## Ta3Mo3C4 in P3m1
LDA results
density of states within about 0.4 eV of the Fermi level: 0.477 states/eV per atom

## orthorhombic Mn$_{2}$Fe$_{3}$Ni$_{3}$ in Pmm2
PET-OMat-S (machine-learned potential) results
volume: 11 Å³ per atom

## trigonal V$_{4}$CN$_{3}$ in P3m1, -2.25% uniaxial strain along [11-20], other dimensions held
r2SCAN results
mean distance to the nearest neighbour: 1.872 Å
shortest distance from N to its first shell of neighbours: 1.851 Å
longest distance from N to its first shell of neighbours: 1.934 Å

## cubic LaSnAlTiO$_{6}$ in F-43m, -2.4% uniaxial strain along [001]
PBE results
mean electron effective mass: 1.12 electron masses

## orthorhombic Zn$_{2}$Hg$_{2}$SeTe$_{3}$ in Pmm2
PBE results
formation energy: -0.3 eV per atom

## PVO4 in Cmmm, +1.2% biaxial strain in the (001) plane
PBEsol results
longest distance from O to its first shell of neighbours: 1.748 Å
strain normal to the (001) plane: -0.795 %

## orthorhombic ordered Sn$_{0.5}$Ge$_{0.5}$S in Pmn2$_{1}$
LDA results
mean electron effective mass: 0.19 electron masses

## greenockite (cadmium monosulfide)
PBEsol results
volume: 25 Å³ per atom
measured: volume 25.12 Å³/atom (diffraction)

## trigonal GeZn$_{2}$O$_{3}$ in P3m1
MACE-MPA-0 (machine-learned potential) results
formation energy: -1.3 eV per atom

## tetragonal NaScW$_{2}$O$_{8}$ in I-4
PBE results
volume: 12 Å³ per atom

## trigonal ordered WSe$_{1.5}$Te$_{0.5}$ in P3m1, -1% biaxial strain in the (0001) plane
PBE+D3(BJ) results
hole mass (harmonic mean over directions): 1.066 m_e
energy relative to the unstrained cell: 2.931 meV/atom
mean in-plane stress, positive in tension: -2.229 GPa

## trigonal Pt$_{3}$Se$_{4}$Te$_{2}$ in P-3m1, -0.75% biaxial strain in the (0001) plane
PBE+D3(BJ) results
energy relative to the unstrained cell: 1.312 meV/atom
mean in-plane stress, positive in tension: -1.317 GPa

## hexagonal ordered CrP$_{0.5}$As$_{0.5}$ in P-6m2, at 1.5 GPa
PBEsol results
density of states within about 0.2 eV of the Fermi level: 0.688 states/eV per atom
spin polarisation near the Fermi level: 23.88 %
largest spin moment on one atom: 2.012 μB

## tetragonal SnCoPF in P4/mmm
PBEsol results
remark: without LO-TO splitting
highest zone-center phonon frequency: 364 cm⁻¹

## hexagonal ordered Si$_{0.5}$Sn$_{0.5}$ in P6$_{3}$/mmc
PBE results
formation energy: 0.4 eV per atom

## LiZn in R-3m
PBEsol results
volume: 14 Å³ per atom
measured: LiZn (Fd-3m): volume 15.14 Å³/atom (diffraction)

## monoclinic ZrNbMo$_{2}$N$_{4}$ in P2/m, +0.75% biaxial strain in the (001) plane
PET-OMat-S (machine-learned potential) results
volume: 11 Å³ per atom

## tetragonal Cu$_{2}$NF in P-4m2
PBE results
lowest optical phonon at the zone centre (negative if imaginary): 43.60 cm⁻¹

## rhombohedral PdNi$_{5}$ in R32, spins ferromagnetic
PBE results
calculated band gap: 0.0 eV

## rutile chromium(IV) oxide, -1.6% biaxial strain in the (110) plane
PET-OMat-S (machine-learned potential) results
volume: 10 Å³ per atom
measured: unstrained CrO2 (P42/mnm): volume 9.50 Å³/atom (diffraction)

## HAlSe2 in Pnma
PBEsol results
calculated smallest direct gap: 2.045 eV

## hexagonal Mg$_{2}$MoN$_{2}$F in P-6m2
PET-MAD-S 1.6 (machine-learned potential) results
formation energy: -1.4 eV per atom

## ScInN2 in R-3m
PBE results
bulk modulus: 176 GPa

## monoclinic Au$_{2}$CuSn$_{3}$ in C2/m, +1% biaxial strain in the (001) plane
PBE results
density of states within about 0.4 eV of the Fermi level: 0.388 states/eV per atom
energy relative to the unstrained cell: 1.174 meV/atom
mean in-plane stress, positive in tension: 1.006 GPa

## rhombohedral InGaAsBi in R3m
PET-OMAD-S (machine-learned potential) results
shear modulus (Hill average): 20.36 GPa
Young's modulus (Hill average): 53.13 GPa
elastic constant C11: 77.71 GPa
elastic constant C12: 32.95 GPa
elastic constant C13: 25.53 GPa
elastic constant C33: 84.49 GPa

## Ge8S2Se5Te in Pm, +2% uniaxial strain along [100]
rev-vdW-DF2 results
mean electron effective mass: 0.26 electron masses

## orthorhombic Hf$_{3}$Ni$_{2}$Si$_{3}$ in Cmcm, +1.6% biaxial strain in the (010) plane
PBEsol results
volume: 15 Å³ per atom
measured: unstrained Hf3Ni2Si3 (Cmcm): volume 15.35 Å³/atom (diffraction)

## GaVO4 in Pmc21
PBE results
lattice constant a: 2.884 Å
lattice constant b: 4.891 Å
lattice constant c: 9.755 Å
density: 4.457 g/cm³
mean distance to the nearest neighbour: 1.871 Å

## tetragonal Li$_{2}$MgI$_{4}$ in P-42m
PBEsol results
formation energy: -1.3 eV per atom

## orthorhombic CrMoN$_{2}$ in Pmm2
SevenNet-0 (machine-learned potential) results
volume: 9 Å³ per atom

## tetragonal Sr$_{2}$TiNbO$_{6}$ in P4/mmm
r²SCAN+rVV10 results
density of states within about 0.2 eV of the Fermi level: 0.193 states/eV per atom

## triclinic LiMn$_{8}$O$_{16}$ in P1
PBE+U results
net magnetic moment: 1.0 μB per atom